Computed values

Formula & Space group & Case & Method & Result & observed \\
\hline
cubic ZnS & - & - & HSE06 hybrid DFT & computed direct band gap 3.317 eV & band gap = 3.85 eV (zincblende, 19 K, measured value quoted from literature) \\
perovskite MgGeO3 & Pnma, no. 62 & +0.5% biaxial strain in the (001) plane & DFT (PBEsol) & minimum optical phonon frequency ω_min at the Γ point (imaginary modes negative) -57.20 cm⁻¹; average ε_∞ 4.054; directionally averaged long-wavelength refractive index 2.014 & unstrained MgGeO3 (phase not stated): refractive index = 1.755 (at 589 nm, middle principal value) \\
monoclinic Y2TaNbO8 & C2, no. 5 & +0.75% biaxial strain in the (010) plane & DFT (PBE) & strain energy 1.318 meV atom⁻¹; average in-plane stress (tensile positive) 2.393 GPa & - \\
monoclinic LaScTaNbO8 & P2, no. 3 & - & r2SCAN meta-GGA & computed direct band gap 4.153 eV & - \\
rhombohedral In3BP4 & R3m, no. 160 & - & DFT (PBE) & computed E_gap 0.00 eV & - \\
tetragonal GdRh2Ni8Si2 & P4/nmm, no. 129 & - & PBE+U & atomic volume 12.8 Å3/atom & - \\
monoclinic Sn4SSe2Te & Pm, no. 6 & - & HSE06 hybrid DFT & computed E_gap 0.83 eV & - \\
InAl2P3 & P3m1 & on the lattice of InAl2As3 & HSE06 hybrid DFT & computed E_gap 1.80 eV & - \\